ordered Sn₀.₂₅Si₀.₇₅ in P-4m2; PET-OMAD-S (machine-learned potential); volume 23.2 Å³ per atom
Nb₃S₄ in P6₃/m; DFT-r2SCAN; volume 19.5 Å³ per atom
Ga4AlSb5 in R3m; PET-OMat-S+D3(BJ) (machine-learned potential); volume 28.9 Å³ per atom
NaSbTeSe in P2/m; DFT-PBEsol; volume 28.3 Å³ per atom
TiCu₂ in Cmcm; DFT-PBEsol; volume 12.9 Å³ per atom
ordered K₀.₇₅Na₀.₂₅H in Pm-3m; DFT-PBE; volume 20.8 Å³ per atom
Li₃AlGa₂O₆ in C2/m; DFT-PBE; volume 9.0 Å³ per atom
Mn2FeCo2Ni7 in Pm; DFT-r2SCAN; volume 11.2 Å³ per atom
ScCd₃ in P6₃/mmc; SevenNet-l3i5 (machine-learned potential); volume 21.8 Å³ per atom [experiment: volume = 21.05 Å³/atom (diffraction)]
rhombohedral CsGeI₃; DFT-r2SCAN; volume 44.6 Å³ per atom [experiment: volume = 42.79 Å³/atom (293 K, diffraction)]
chalcopyrite AgGaSe₂; SevenNet-l3i5 (machine-learned potential); volume 25.9 Å³ per atom [experiment: volume = 24.26 Å³/atom (diffraction)]
NbAs in I41md; DFT-r2SCAN; volume 17.6 Å³ per atom [experiment: volume = 17.39 Å³/atom (diffraction)]
CsTlClI in P4mm; DFT-PBEsol; volume 44.3 Å³ per atom
B₂NAs in P3m1; DFT-PBE; volume 9.9 Å³ per atom
CdGeN₂ in P3m1; PET-OMAD-S (machine-learned potential); volume 13.4 Å³ per atom
In₂GaP₂As in Imm2; DFT-r2SCAN; volume 24.6 Å³ per atom
MoNiAl4 in I4/mmm; DFT-r2SCAN; volume 17.1 Å³ per atom
TaNb in R-3m; PET-OMat-S (machine-learned potential); volume 18.3 Å³ per atom
YBiSe₂ in P4/mmm; MACE-MPA-0 (machine-learned potential); volume 26.9 Å³ per atom
GeBiSbTe₄ in R3m; DFT (LDA); volume 30.4 Å³ per atom
RbAlHf₂O₆ in P4/mmm; DFT-PBE; volume 14.6 Å³ per atom
TiMoCu₂ in Pmn2₁; EAM (force field); volume 14.6 Å³ per atom
cubic BaSnO₃; DFT (LDA); volume 13.7 Å³ per atom [experiment: volume = 13.87 Å³/atom (diffraction)]
Sc₄CuAgAl₂ in P4/mmm; DFT (LDA); volume 18.1 Å³ per atom
Tl₃NbSe₄ in I-43m; DFT-PBE; volume 32.5 Å³ per atom
fcc In; TPSS; volume 26.1 Å³ per atom [experiment: In (I4/mmm): volume = 26.14 Å³/atom (diffraction)]
vacancy-ordered double perovskite Rb2SnCl6 in Fm-3m; PET-OMAD-S (machine-learned potential); volume 28.6 Å³ per atom [experiment: volume = 28.94 Å³/atom (diffraction)]
TiNbCN in R3m; DFT-r2SCAN; volume 10.4 Å³ per atom
GaAlNP in P3m1; DFT-PBEsol; volume 15.4 Å³ per atom
HfSiC₂ in R3m; DFT-PBE; volume 13.4 Å³ per atom
K₂Pb₃C₃O₉F₂ in P6₃/mmc; MACE-MPA-0+D3(BJ) (machine-learned potential); volume 15.4 Å³ per atom [experiment: volume = 14.87 Å³/atom (293 K, diffraction)]
Hf₂SnSiO₈ in I-4m2; DFT-PBEsol; volume 11.9 Å³ per atom